Calculated properties

When a 2D sheet of SnSTe is calculated with PET-OMat-S (machine-learned potential), the in-plane ⟨Y2D⟩ is 17.07 N/m.
When CdHgZnSe3 (P3m1) is calculated with Stillinger-Weber (force field), the volume per atom is 26.0 Å3/atom.
We ran HSE on Ge2Y2Te5 (P-3m1) and found that its calculated minimum direct energy gap is 1.260 eV.
We ran PET-OMat-S (machine-learned potential) on MgSiAs2 (Pna21) and found that its softest optical mode frequency at q = 0 (negative if unstable) is 58.17 cm-1.
When orthorhombic WP2 (+0.5% biaxial strain in the (100) plane) is calculated with GGA-PBE, the electronic DOS in a window of about ±0.2 eV centered on the Fermi energy is 0.185 states/eV per atom, the total energy per atom referenced to zero strain is 0.955 meV atom⁻¹ and the direction-averaged in-plane stress σip (positive for tension) is 2.024 GPa.
When ZrWPBr (Pmm2) is calculated with GGA-PBE, the electronic DOS in a window of about ±0.2 eV centered on the Fermi energy is 0.326 states/eV per atom and the average Fermi velocity is 4.924 10⁵ m/s.
When a 2D sheet of SbAsSe2Te is calculated with HSE (remark: doubtful), the valence band maximum below the vacuum level is 5.59 eV.
We ran GGA-PBE on the silver zinc oxide Ag2ZnO2 (P21/c) and found that its mean radius of the first coordination shell around the silver site is 2.463 Å.
We ran GGA-PBEsol on the lithium tungsten oxide Li8WO6 (R-3) and found that its length of lattice vector a is 5.370 Å, its c-axis length is 15.30 Å, its mass density is 4.372 g/cm³, its mean nearest-neighbour (NN) spacing is 1.913 Å, its shortest Li–X distance (X in the first shell) is 1.863 Å and its distance from Li to its farthest first-shell neighbor is 2.542 Å.
We ran GGA-PBE on Rb7MnP4 (Pmn21) and found that its ΔEf is -0.21 eV atom⁻¹.
When the Ni-Ga-Al compound Ni6GaAl (P4/mmm) (+1% biaxial strain in the (001) plane) is calculated with GGA-PBEsol, the electronic DOS in a window of about ±0.2 eV centered on the Fermi energy is 0.921 states/eV per atom, the spin polarization P close to the Fermi level is -40.75 %, the largest on-site spin moment is 0.255 μB, the total energy per atom referenced to zero strain is 1.341 meV atom⁻¹ and the direction-averaged in-plane stress σip (positive for tension) is 2.038 GPa.
We ran GGA-PBEsol on Ga2Al2SbAs3 (Amm2) and found that its calculated minimum direct energy gap is 0.308 eV.
When the Ag-Al compound AgAl (P-6m2) (-1.6% biaxial strain in the (0001) plane) is calculated with LDA, the length of lattice vector a is 2.851 Å, the c-axis length is 4.401 Å, the mass density is 7.228 g/cm³, the mean nearest-neighbour (NN) spacing is 2.748 Å, the shortest Ag–X distance (X in the first shell) is 2.748 Å and the distance from Ag to its farthest first-shell neighbor is 2.851 Å.
When the magnesium cadmium zinc oxide Mg2CdZnO4 (P3m1) (at 6 GPa) is calculated with LDA, the softest optical mode frequency at q = 0 (negative if unstable) is 48.42 cm-1.
When the lead silicide PbSi3 (P-4m2) (on the lattice of SnSi3) is calculated with PET-OMAD-S (machine-learned potential), the softest optical mode frequency at q = 0 (negative if unstable) is 56.90 cm-1.
We ran PW91 on FeCoMnNi (Pmmm) and found that its electronic DOS in a window of about ±0.2 eV centered on the Fermi energy is 1.323 states/eV per atom, its average Fermi velocity is 2.577 10⁵ m/s, its spin polarization P close to the Fermi level is 36.58 % and its largest on-site spin moment is 1.818 μB.
We ran LDA on BeAl (P-6m2) (at 8 GPa) and found that its length of lattice vector a is 2.615 Å, its c-axis length is 3.858 Å, its mass density is 2.616 g/cm³ and its mean nearest-neighbour (NN) spacing is 2.450 Å.
When a 2D sheet of cadmium iodide CdI2 is calculated with HSE, the valence band maximum below the vacuum level is 7.10 eV.
When Mo2S2SeTe (Pm) is calculated with PBE+D3(BJ), the me* is 0.70 m₀.
When the zirconium niobium nitride Zr2NbN3 (Immm) is calculated with GGA-PBE, the mass density is 7.527 g/cm³, the mean nearest-neighbour (NN) spacing is 2.256 Å, the length of lattice vector a is 3.203 Å, the unit cell dimension b is 4.532 Å, the c-axis length is 9.645 Å and the ⟨d⟩ from the Nb site to its 6 NNs is 2.272 Å.
We ran GGA-PBEsol on the cadmium zinc fluoride Cd2ZnF6 (P-3m1) and found that its volume per atom is 12.2 Å3/atom.
We ran GGA-PBE on the nickel silicide NiSi (Pmmn) (remark: without LO-TO splitting) and found that its highest-frequency Γ mode without LO–TO splitting is 400 cm-1. Experimentally, NiSi (Pnma) has a highest zone-centre phonon of 398 cm⁻¹ (film, Raman scattering at room temperature).
We ran PET-OMAD-S (machine-learned potential) on α-YAl3 (-3.6% biaxial strain in the (0001) plane, other dimensions held) and found that its total energy per atom referenced to zero strain is 25.12 meV atom⁻¹ and its direction-averaged in-plane stress σip (positive for tension) is -6.317 GPa.
We ran rev-vdW-DF2 on WMoP2Br2 (P-6m2) (at 0.5 GPa) and found that its length of lattice vector a is 3.218 Å, its c-axis length is 12.37 Å, its mass density is 7.511 g/cm³, its mean nearest-neighbour (NN) spacing is 2.549 Å, its shortest P–X distance (X in the first shell) is 2.456 Å and its distance from P to its farthest first-shell neighbor is 2.456 Å.
We ran LDA on the Co-Pd-Ni compound Co2PdNi3 (P3m1) (remark: doubtful: it includes the strain energy of another functional's geometry) and found that its ΔEf is 0.09 eV atom⁻¹.
When the lithium silver aluminum oxide Li2AgAl3O6 (C2/m) is calculated with SevenNet-l3i5 (machine-learned potential), the volume per atom is 9.5 Å3/atom.
We ran LDA on B2TaNbO8 (I-4m2) (+2% uniaxial strain along [110]) and found that its length of lattice vector a is 6.208 Å, its c-axis length is 5.440 Å, its mass density is 6.711 g/cm³, its mean nearest-neighbour (NN) spacing is 1.559 Å, its shortest O–X distance (X in the first shell) is 1.462 Å and its distance from O to its farthest first-shell neighbor is 1.464 Å.
We ran PET-OMat-S (machine-learned potential) on ScInAlGaN4 (Imma) (+0.8% biaxial strain in the (010) plane) and found that its volume per atom is 10.8 Å3/atom.
When the lanthanum yttrium scandium oxide LaYSc2O6 (P4/mmm) is calculated with RPBE (remark: doubtful), the directionally averaged hole effective mass (harmonic mean) is 0.729 m₀.
We ran GGA-PBE on the Y-Co compound YCo5 (P6/mmm) (-1.5% biaxial strain in the (10-10) plane) and found that its electronic DOS in a window of about ±0.2 eV centered on the Fermi energy is 1.580 states/eV per atom, its spin polarization P close to the Fermi level is -78.65 %, its largest on-site spin moment is 1.517 μB, its total energy per atom referenced to zero strain is 4.578 meV atom⁻¹ and its direction-averaged in-plane stress σip (positive for tension) is -3.620 GPa. In the lab, unstrained YCo5 (P6/mmm) shows an ordered moment of 1.72 μB (for Co, polarized neutron diffraction).
We ran RPBE on the indium gallium aluminum antimonide InGaAl2Sb4 (Cm) (+1% uniaxial strain along [001], other dimensions held) and found that its calculated minimum direct energy gap is 0.482 eV.
We ran GGA-PBE on the potassium palladium carbide K2PdC2 (P-3m1) (on the lattice of Rb2PdC2) and found that its calculated minimum direct energy gap is 1.252 eV. When unstrained K2PdC2 (P-3m1) is measured, the smallest direct gap is 2.55 eV (powder, diffuse reflectance).